Calculated properties

| compound | space group | case | experiment | method | remark | result |
|---|---|---|---|---|---|---|
| HfSn3O8 | Pmmm | - | - | r2SCAN | - | elastic Debye temperature 530.8 K |
| ScPtBi | F-43m | - | - | r2SCAN | - | lattice constant a 6.494 Å; density 10.89 g/cm³; mean distance to the nearest neighbour 2.812 Å; mean distance from Bi to its 4 nearest neighbours 2.812 Å |
| CaZrSn2O7 | C2 | - | - | rigid-ion Morse (force field) | - | volume 15.4 Å³/atom |
| ordered SrTa0.5Nb0.5F7 | Pm, No. 6 | biaxial ε∥ = -0.75%, (001) plane | - | r2SCANh | - | calculated smallest direct gap 6.554 eV |
| Li2BaTiO4 | I-42m, No. 121 | uniaxial strain ε = -0.75% along [001] | - | PBEsol | - | volume 13.0 Å³/atom |
| Cs2KIn2I5 | C2/m, No. 12 | - | - | PET-MAD-S 1.6 (machine-learned potential) | - | transverse speed of sound in a polycrystal 1.089 km/s; elastic Debye temperature 99.21 K |
| ordered Mg0.2Zn0.8S0.8Te0.2 | R3m, No. 160 | - | - | r2SCAN+rVV10 | - | volume 21.6 Å³/atom |
| Al2PSb | Cm | - | - | r2SCAN+SOC | - | energy of formation -0.45 eV/atom |
| Mg2Ga2Se5 | P-3m1, No. 164 | - | - | rev-vdW-DF2 | - | volume 23.6 Å³/atom |
| Lu4S3O4 | Amm2 | - | - | SCAN+rVV10 | - | energy of formation -3.18 eV/atom |
| ordered In0.5Ga0.5P0.5Sb0.5 | Pmm2, No. 25 | - | - | LDA | - | volume 26.2 Å³/atom |
| Co2Si (dicobalt silicide) | Fm-3m, No. 225 | - | - | PBEsol | doubtful | net moment 0.12 μB/atom |
| TiZrTaSe6 | P3m1 | - | - | r2SCAN+rVV10 | - | density 6.322 g/cm³; mean distance to the nearest neighbour 2.612 Å; lattice constant a 3.609 Å; lattice constant c 18.48 Å; mean distance from the Zr site to its 6 nearest neighbours 2.657 Å |
| ScPo (scandium polonide) | P6_3/mmc, No. 194 | - | - | PBEsol | doubtful: it relaxed to a cell whose proportions differ from the given one's by over 8% | density of states within about 0.2 eV of the Fermi level 0.891 states/eV per atom; mean Fermi velocity 2.711 10⁵ m/s |
| Ba2MgCa | Imm2, No. 44 | - | - | PBEsol | - | volume 40.3 Å³/atom |
| Al4NAs2P | I-4, No. 82 | - | - | r2SCAN | - | volume 18.3 Å³/atom |
| CdCN2 | R-3m | +0.5% biaxial strain in the (0001) plane | unstrained CdCN2 (R-3m): a = 3.532, c = 14.555 Å (diffraction) | r2SCAN | - | lattice constant a 3.565 Å; lattice constant c 14.50 Å; density 4.756 g/cm³; mean distance to the nearest neighbour 1.515 Å; shortest distance from N to its first shell of neighbours 1.228 Å; longest distance from N to its first shell of neighbours 1.228 Å |
| half-Heusler ZrPdGe | F-43m, No. 216 | - | - | PBE0 | - | calculated band gap 1.50 eV |
| HfRhCuSn | F-43m, No. 216 | - | - | r2SCAN | - | calculated band gap 0.00 eV |
| SrO2 (strontium dioxide) | Immm, No. 71 | - | SrO2 (I4/mmm): volume 13.76 Å³/atom (diffraction) | MACE-MPA-0 (machine-learned potential) | - | volume 15.7 Å³/atom |
| BeHg3S4 | I-42m, No. 121 | - | - | PBEsol | - | lowest optical phonon at the zone centre (negative if imaginary) 29.75 cm⁻¹; mean lattice thermal conductivity at 300 K 1.137 W/(m K); lattice thermal conductivity across the c axis at 300 K 1.208 W/(m K); mean lattice thermal conductivity at 300 K with a single isotope of each element 1.139 W/(m K) |
| RuCu2Al2 | P3m1, No. 156 | - | - | MS2 | doubtful: it includes the strain energy of another functional's geometry | energy of formation -0.14 eV/atom |
| ordered RbInSi0.5Ge1.5O6 | P1, No. 1 | - | - | r2SCAN | - | lowest optical phonon at the zone centre (negative if imaginary) 60.38 cm⁻¹; mean electronic relative permittivity 3.239; long-wavelength refractive index (mean over directions) 1.800 |
| B2 NiMn | Pm-3m, No. 221 | uniaxial strain ε = +3% along [111] | - | r2SCAN | without LO-TO splitting | top optical phonon 263 cm-1 |
| Ti2C (dititanium carbide) | Cmcm, No. 63 | - | - | OFR2 | doubtful: it includes the strain energy of another functional's geometry | energy of formation -0.71 eV/atom |
| Hf2ZnC | P63/mmc | - | - | r2SCAN+SOC | - | density of states within about 0.2 eV of the Fermi level 0.490 states/eV per atom |
| Lu2InGe | Amm2 | - | - | PBEsol | - | energy of formation -0.61 eV/atom |
| LiPbBr3 | P2_1/m, No. 11 | - | - | PBEsol | - | bulk modulus 10 GPa |
| Ti3Cu | P4/mmm, No. 123 | - | - | r2SCAN | - | elastic constant C33 168.8 GPa; elastic constant C44 75.77 GPa; Poisson's ratio (Hill average) 0.313; longitudinal speed of sound in a polycrystal 6.007 km/s; transverse speed of sound in a polycrystal 3.133 km/s; elastic Debye temperature 416.5 K |
| KNaZnS2 | C2/c, No. 15 | - | - | PBEsol | - | lowest optical phonon at the zone centre (negative if imaginary) 50.53 cm⁻¹; mean electronic relative permittivity 4.052; long-wavelength refractive index (mean over directions) 2.013 |
| Mo3S3Se2Te | P3m1, No. 156 | - | - | GFN1-xTB (tight binding) | doubtful: it relaxed to a cell whose proportions differ from the given one's by over 8% | volume 18.6 Å³/atom |
| KCdCl2Br | P4/mmm, No. 123 | - | - | vdW-DF-cx | - | calculated band gap 1.35 eV |